WC gives HgBa2TeO6 [Fm-3m, No. 225] a calculated energy gap of 0.00 eV.

PBEsol predicts that Al3ScLa2O9 [Cmmm, No. 65] (on the lattice of La2YAl3O9) has a calculated energy gap of 2.14 eV.

Experimentally, unstrained Ti3La4O12 (R-3) has a band gap of 3.95 eV (powder, diffuse reflectance onset). HSE06 predicts that Ti3La4O12 [R-3, No. 148] (-2.25% biaxial strain in the (0001) plane) has a calculated energy gap of 4.65 eV.

r2SCAN predicts that NiRuGe4 [R-3m, No. 166] (+1% uniaxial strain along [11-20]) has a calculated energy gap of 0.00 eV.

PBEsol predicts that a two-dimensional crystal of SnZnO2 has a calculated energy gap of 2.07 eV.

LAK gives GaIn3As2P2 [P-4m2, No. 115] a calculated energy gap of 0.86 eV.

PBE predicts that Nb2LiNaO6 [R3, No. 146] has a calculated energy gap of 3.19 eV.

LDA predicts that PtRh5B6 [R32, No. 155] (+1% biaxial strain in the (0001) plane) has a calculated energy gap of 0.00 eV.

r2SCAN predicts that Al2YLaO6 [R32, No. 155] (+2% biaxial strain in the (0001) plane) has a calculated energy gap of 5.04 eV.

PBE predicts that SnRu3YSi [P-6m2, No. 187] has a calculated energy gap of 0.00 eV.

LDA (VWN) predicts that a sheet of AlSb (+1.5% uniaxial strain in its plane, at right angles to a shortest lattice vector, other dimensions held) has a calculated energy gap of 0.00 eV.

As measured, GeO2 (rutile, P42/mnm) has a band gap of 4.6 eV. HSE06@PBE predicts that GeO2 [C2, No. 5] has a calculated energy gap of 5.29 eV.